Simulation summary

Crystal	Space group	Case	Method	Remark	Result	experimental value
orthorhombic InMgLuSrSe₅	Cmc2₁, #36	-	r2SCAN+rVV10	-	heat of formation -1.62 eV/atom	-
hexagonal barium silver antimonide (Ba₅AgSb₃)	P6₃/mcm, #193	-	r²SCAN	-	calculated direct band gap 0.41 eV	-
BaMg2MnS4	I-42m	-	r²SCAN	-	calculated direct band gap 2.18 eV	-
monoclinic lanthanum zinc iridium oxide (La₂ZnIrO₆)	P2₁/c, #14	-	r²SCAN	-	density ρ 8.32 g cm⁻³; energy above the convex hull of competing phases 12 meV atom⁻¹; atomization energy per atom 5.83 eV/atom	-
monoclinic manganese platinum fluoride (MnPtF₈)	C2, #5	-	r2SCAN+U	-	atomic volume 12.1 Å³ per atom	-
monoclinic CrBiSiO₅	C2/c, #15	-	GGA-PBEsol	-	magnetic moment 0.00 μB/atom	-
tetragonal palladium platinum silicide (Pd₂Pt₄Si₃)	I-4m2, #119	-	GGA-PBE	-	incompressibility 190 GPa	-
cubic francium cesium tin iodide (FrCsSn₂I₆)	Fm-3m, #225	-	r2SCAN+rVV10	-	heat of formation -1.04 eV/atom	-
NaRu2P2	I4/mmm	-	r²SCAN	-	density ρ 6.15 g cm⁻³; energy above the convex hull of competing phases -39 meV atom⁻¹; atomization energy per atom 4.79 eV/atom; Fermi-level density of states 0.47 per eV per atom	-
monoclinic sodium silver oxide (NaAgO₂)	P2₁/c, #14	-	r²SCAN	-	magnetic moment 0.00 μB/atom	-
tetragonal barium hafnium nitride (BaHfN₂)	P4/nmm, #129	(001) face, against: water	r²SCAN	-	ionisation potential from a semi-local functional 2.03 eV; electron affinity at the semilocal level 0.33 eV	-
triclinic iron chromium selenide (Fe₂CrSe₄)	P-1, #2	-	r²SCAN	-	heat of formation -0.48 eV/atom	-
α-cesium monoantimonide	P2₁2₁2₁, #19	-	GGA-PBE	-	density ρ 4.24 g cm⁻³; energy above the convex hull of competing phases -35 meV atom⁻¹; atomization energy per atom 2.17 eV/atom	density = 4.58 g/cm³ (X-ray)
monoclinic lithium nickel oxide	P2₁/c, #14	-	r²SCAN	-	atomic volume 8.3 Å³ per atom	-
rhombohedral lead mercury oxide (PbHgO₂)	R-3m, #166	-	r2SCAN+rVV10	-	heat of formation -0.77 eV/atom	-
monoclinic FeBaRaTeO₆	C2/m, #12	-	r2SCAN+U	-	heat of formation -2.22 eV/atom	-
SiS2	P41212	-	HSE06+D3	-	calculated direct band gap 3.86 eV; density ρ 2.47 g cm⁻³; energy above the convex hull of competing phases 75 meV atom⁻¹	SiS2 (Ibam): density = 2020 kg/m³ (298 K)
hexagonal niobium antimonide (NbSb)	P6₃/mmc, #194	-	r²SCAN	-	magnetic moment 0.00 μB/atom	-
RbNbO2S	P4mm	-	r2SCAN+rVV10	-	shear modulus 33 GPa; E-modulus 87 GPa	-
Mg4Ir5Ga3	I-4m2	-	r²SCAN	-	density ρ 12.05 g cm⁻³; energy above the convex hull of competing phases 11 meV atom⁻¹; atomization energy per atom 4.71 eV/atom; Fermi-level density of states 0.26 per eV per atom	-
rhombohedral potassium scandium sulfide (KScS₂)	R-3m, #166	-	G0W0 from r2SCAN	-	offset of the lowest direct bandgap above the fundamental bandgap in one-shot GW before excitonic corrections 0.87 eV	-
MoSCl	P-1	-	rev-vdW-DF2	-	magnetic moment 0.00 μB/atom	-
LiCuFe2O4	Pm	-	r2SCAN+U	-	site magnetic moment (max.) 3.68 Bohr magnetons; saturation magnetisation μ_0M_s 0.00 T; ferromagnetic stabilization energy relative to the lowest competing magnetic order -223 meV per magnetic atom	-
tetragonal potassium tetrachloropalladate(II)	P4/mmm, #123	-	HSE	-	calculated direct band gap 3.17 eV	optical gap = 1.83 eV (single crystal, 8 K, optical absorption)
monoclinic rubidium vanadium tungsten chloride (RbVWCl₆)	Cm, #8	-	r2SCAN+U+rVV10	-	site magnetic moment (max.) 2.41 Bohr magnetons; saturation magnetisation μ_0M_s 0.00 T	-
tetragonal cesium lanthanum gallium oxide (CsLa₂GaO₅)	I4/mcm, #140	-	HSE	-	magnetic moment 0.00 μB/atom	-
BaMnGe	P4/nmm	-	GGA-PBE	-	magnetic moment 0.00 μB/atom	-
orthorhombic lead manganese sulfide (Pb₄MnS₅)	Pmmn, #59	-	r²SCAN	-	heat of formation -0.72 eV/atom	-
orthorhombic PbB₂O₃F₂	Iba2, #45	-	GGA-PBEsol	-	calculated band gap Eg 4.89 eV	-
hexagonal Gd-Mg-Au compound GdMgAu	P-62m, #189	-	r2SCAN+rVV10	the magnetic order is undecided	magnetic moment 2.60 μB/atom	-
MoMnSi	Cmcm	double counting: fixed, kelvin: 600	PBEsol+DMFT at 600 K with a fixed double counting	-	magnetic-ion share of the DMFT DOS at the gap edge where that share is smaller (0 if gapless or if a wide band sets the gap) 0.0 %; DMFT average long-lived local moment per Mn atom 1.0 Bohr magnetons	-
rhombohedral ZrOSe	R-3m, #166	-	r2SCAN+rVV10	-	incompressibility 52 GPa	-